First-principles data

* 4H-Au [P63/mmc], +1.5% uniaxial strain along [0001], other dimensions held: RPBE calculated band-gap energy 0.00 eV; vs expt.: unstrained Au (Fm-3m): band gap 0 eV (a metal, no gap)
* B4SbAs2P [P-42m]: GFN1-xTB (tight binding) lowest zone-centre optic mode frequency (negative when imaginary) 137.6 cm^-1
* orthorhombic Ru3Lu2Si5 [Ibam, #72]: revPBE cell volume per atom 16.2 Å³/atom; vs expt.: Ru3Lu2Si5 (P4/mnc): volume 15.69 Å³/atom (diffraction)
* VTaC2 [I41/amd], +1% uniaxial strain along [100]: PET-OMat-S (machine-learned potential) E_strain 1.643 meV per atom, axial stress under uniaxial loading (tensile positive) 5.115 GPa
* cubic AlGa3N4 [P-43m, #215], -1% uniaxial strain along [111]: HSE06@PBE calculated min. direct gap 3.407 eV; vs expt.: AlGa3N4 (alloy, P63mc): band gap 3.95 eV (film, 106 nm, 300 K, spectroscopic ellipsometry)
* Sc2Ge2Te5 [P-3m1], -3.6% uniaxial strain along [0001]: DFT (LDA) calculated min. direct gap 0.612 eV
* beta-NiAl: SCAN cell volume per atom 11.6 Å³/atom; vs expt.: volume 11.96 Å³/atom (diffraction)
* VReS4, sheet, +2% biaxial strain in its plane: DFT (PBEsol) calculated min. direct gap 1.250 eV
* Pb8S2Se3Te3 [Pmm2]: SevenNet-l3i5 (machine-learned potential) cell volume per atom 31.9 Å³/atom
* orthorhombic Co7Fe [Cmm2, #35], -1% uniaxial strain along [010]: DFT (PBE) longest Co bond length in the first coordination shell 2.508 Å, average strain perpendicular to the loading direction 0.225 %
* wurtzite zinc monosulfide, +1% biaxial strain in the (0001) plane: SevenNet-0 (machine-learned potential) E_strain 1.716 meV per atom, average in-plane stress (σ_xx + σ_yy)/2 (tensile > 0) 1.337 GPa
* tetragonal magnesium difluoride, at 5 GPa: GW (G₀W₀@PBE) calculated band-gap energy 11.78 eV; vs expt.: MgF2 (P42/mnm) at ambient pressure: band gap 12.4 eV (reflectance)
* trigonal lithium strontium orthosilicate (Li2SrSiO4) [P3121, #152]: DFT (PBEsol) hole effective mass m_h* harmonically averaged over directions 3.279 m₀
* rhombohedral PbMnCl6 [R3, #146]: rev-vdW-DF2 ρ 3.859 g cm⁻³, average nearest-neighbor distance 2.351 Å, unit-cell parameter a 6.660 Å, c lattice constant 15.96 Å, average nearest-neighbor distance at the 6-coordinate Pb site 2.902 Å
* trigonal BiSbTe2 [P3m1, #156], -2.4% biaxial strain in the (0001) plane: PBE+D3(BJ) unit-cell parameter a 4.258 Å, c lattice constant 24.24 Å, ρ 7.668 g cm⁻³, average nearest-neighbor distance 3.036 Å, distance from tellurium to the closest atom in its first coordination shell 2.992 Å, longest Te bond length in the first coordination shell 3.409 Å
* rhombohedral GaZnPS [R3m, #160], -1.5% biaxial strain in the (0001) plane: DFT (r2SCAN) cell volume per atom 19.6 Å³/atom